Computed values

AM05 predicts that tetragonal Cu₂InAlS₄ in No. 121 (remark: without LO-TO splitting) has an ω_max(Γ) of 444 cm-1. PBEsol predicts that orthorhombic NbTaCo in No. 74 (remark: without LO-TO splitting) has an ω_max(Γ) of 302 cm-1. HSE06 gives orthorhombic NbCo₂B₄ in No. 71 (remark: without LO-TO splitting) an ω_max(Γ) of 833 cm-1. PBEsol predicts that tetragonal BiSO in No. 139 (remark: without LO-TO splitting) has an ω_max(Γ) of 506 cm-1. AM05 gives cubic BAs (remark: without LO-TO splitting) an ω_max(Γ) of 694 cm-1. Measurements on it find a highest zone-centre phonon of 697.7 cm⁻¹ (zinc blende, single crystal, Raman spectroscopy). PET-OMAD-S (machine-learned potential) gives cubic Ag₃BiSe₄ in No. 215 (remark: without LO-TO splitting) an ω_max(Γ) of 170 cm-1. r2SCAN gives tetragonal W₄Cr in No. 87 (remark: without LO-TO splitting) an ω_max(Γ) of 284 cm-1. PBEsol gives trigonal RbLiZrF₆ in No. 149 (fixed CsLiZrF₆ cell) (remark: without LO-TO splitting) an ω_max(Γ) of 559 cm-1. PBEsol gives tetragonal Al₂CS in No. 115 (remark: without LO-TO splitting) an ω_max(Γ) of 713 cm-1. HSE06+D3(BJ) gives monoclinic Sc₃AsS₂Se₄ in No. 8 (+2.25% [010] uniaxial strain, lateral dimensions fixed) (remark: without LO-TO splitting) an ω_max(Γ) of 337 cm-1. r2SCAN predicts that cubic MnPd₂In in No. 225 (at a pressure of 10 GPa) (remark: without LO-TO splitting) has an ω_max(Γ) of 211 cm-1. r2SCAN+D3(BJ) predicts that rhombohedral LiYOSe in No. 160 (remark: without LO-TO splitting) has an ω_max(Γ) of 390 cm-1.